First-principles data

| formula | symmetry | system | lab value | theory | computed energy band gap [eV] |
|---|---|---|---|---|---|
| trigonal YGaAl2N4 | P3m1 | fixed InGaAl2N4 cell | - | PBE | 2.19 |
| trigonal WSTe | P-3m1 | P-3m1 site ordering, fraction of unlike pairs = 10% | - | HSE06 | 0.63 |
| B1 sodium iodide | - | pressure: 4 GPa | NaI (Fm-3m) at ambient pressure: optical gap 5.6 eV (lowest absorption peak) | PBEsol | 4.01 |
| LaNi2Sn2 | I4/mmm | - | - | rVV10 | 0.00 |
| PbSnO2 | - | two-dimensional (2D) nanosheet, uniaxial ΔL/L_0 = +0.5% along the in-plane direction orthogonal to a shortest lattice vector | - | HSE06 | 3.27 |
| monoclinic ordered Ga0.75Al0.25P0.75As0.25 | Cm | uniaxially strained by -3% along [010] | - | PBEsol | 1.01 |
| Ca2TiNbO6 | P4/mmm | - | - | SCAN | 0.00 |
| WS2 | - | sheet | - | HSE06 | 2.30 |
| tetragonal ZrCrN2 | P4/mmm | - | - | LDA | 0.00 |
| monoclinic ordered PtS0.5Se1.5 | P2/m | - | - | LDA | 0.00 |
| Ti2Se3S | - | sheet, +1.5% biaxial strain in its plane | - | r2SCAN | 0.93 |
| orthorhombic ordered Zr0.5Ti0.5S2 | Pmmn | - | - | PBEsol0 | 2.10 |
| rock-salt lanthanum arsenide | Fm-3m | uniaxially strained by +0.5% along [110] | - | optB88-vdW | 0.00 |
| rock-salt scandium bismuthide | Fm-3m | - | - | RPBE | 0.00 |
| NaAlTe2 | I4/mcm | at 1 GPa | - | PBE0 | 2.73 |
| cubic ordered Al0.75In0.25N | Pm-3m | - | - | HSE06 | 3.21 |